Computed values

When TaTiO₄ [I4₁md, No. 109] is calculated with r2SCAN+U, the net magnetic moment μ is 0.00 μB per atom.
When K2NiF4 [I4/mmm] is calculated with r2SCAN+U, the net magnetic moment μ is 0.00 μB per atom.
When VCa₂O₄ [I4̄2d, No. 122] is calculated with r2SCAN+U, the net magnetic moment μ is 0.00 μB per atom.
When Au₂PdNiO₄ [C2/m, No. 12] is calculated with r2SCAN+U, the net magnetic moment μ is 0.00 μB per atom.
When Hf₂Gd₂O₅S₂ [I4/mmm, No. 139] is calculated with DFT (r2SCAN), the net magnetic moment μ is 0.00 μB per atom.
When GdFeO3-type MnBiO₃ is calculated with r2SCAN+U, the net magnetic moment μ is 0.80 μB per atom. When MnBiO3 (monoclinic distorted perovskite, C2/c) is measured, the saturation moment per atom is 0.784 μB (magnetization).
When Ba2Cu2CoO2S2 [I4/mmm] is calculated with DFT (r2SCAN), the net magnetic moment μ is 0.00 μB per atom.
When Cr₄MnMgSe₈ [F4̄3m, No. 216] is calculated with DFT (r2SCAN), the net magnetic moment μ is 1.21 μB per atom.
When L12 PtNi₃ [Pm3̄m, No. 221] is calculated with DFT (r2SCAN), the net magnetic moment μ is 0.71 μB per atom. Measurements on it find a saturation moment per atom of 0.38 μB (Cu3Au type (L1_2), ordered, annealed, ordered; extrapolated to 0 K).
When SrMoF6 [R-3] is calculated with r2SCAN+U, the net magnetic moment μ is 0.25 μB per atom.
When V₂O₃ [Iba2, No. 45] is calculated with r2SCAN+U, the net magnetic moment μ is 0.00 μB per atom.
When MnSe₂I₁₂ [C2/m, No. 12] is calculated with r2SCAN+U+rVV10, the net magnetic moment μ is 0.30 μB per atom.
When IrSrBa₂O₆ [Fm3̄m, No. 225] is calculated with DFT (r2SCAN), the net magnetic moment μ is 0.00 μB per atom.
When FeNi₂Se₄ [C2/m, No. 12] is calculated with DFT (r2SCAN), the net magnetic moment μ is 0.25 μB per atom.
When Mn₃Co₂O₈ [Pmn2₁, No. 31] is calculated with r2SCAN+U, the net magnetic moment μ is 0.23 μB per atom.
We ran r2SCAN+U+rVV10 on NH4Fe(HCO2)Cl2 [C2/c] and found that its net magnetic moment μ is 0.33 μB per atom.
When CrTeSe₄ [P2/m, No. 10] is calculated with r2SCAN+rVV10, the net magnetic moment μ is 0.36 μB per atom.
When NbBa₂F₈ [Cm, No. 8] is calculated with DFT (r2SCAN), the net magnetic moment μ is 0.00 μB per atom.
We ran r2SCAN+U on FeYTeO₆ [P3̄1c, No. 163] and found that its net magnetic moment μ is 0.00 μB per atom.
We ran r2SCAN+U+rVV10 on MnBr₂·2H₂O [C2/m, No. 12] and found that its net magnetic moment μ is 0.00 μB per atom.
When W₂CsO₆ [Fd3̄m, No. 227] is calculated with DFT (r2SCAN), the net magnetic moment μ is 0.11 μB per atom.
When MnZnF₆ [R3̄, No. 148] is calculated with r2SCAN+U, the net magnetic moment μ is 0.38 μB per atom. Measurements on it find a saturation moment per atom of 0.359 μB (LiSbF6 type, 4.2 K, magnetization vs 1/H).
When OsInSr₂O₆ [P2₁/c, No. 14] is calculated with DFT (r2SCAN), the net magnetic moment μ is 0.00 μB per atom.
We ran DFT (r2SCAN) on V₃La₅O₇Se₆ [Pmmn, No. 59] and found that its net magnetic moment μ is 0.19 μB per atom.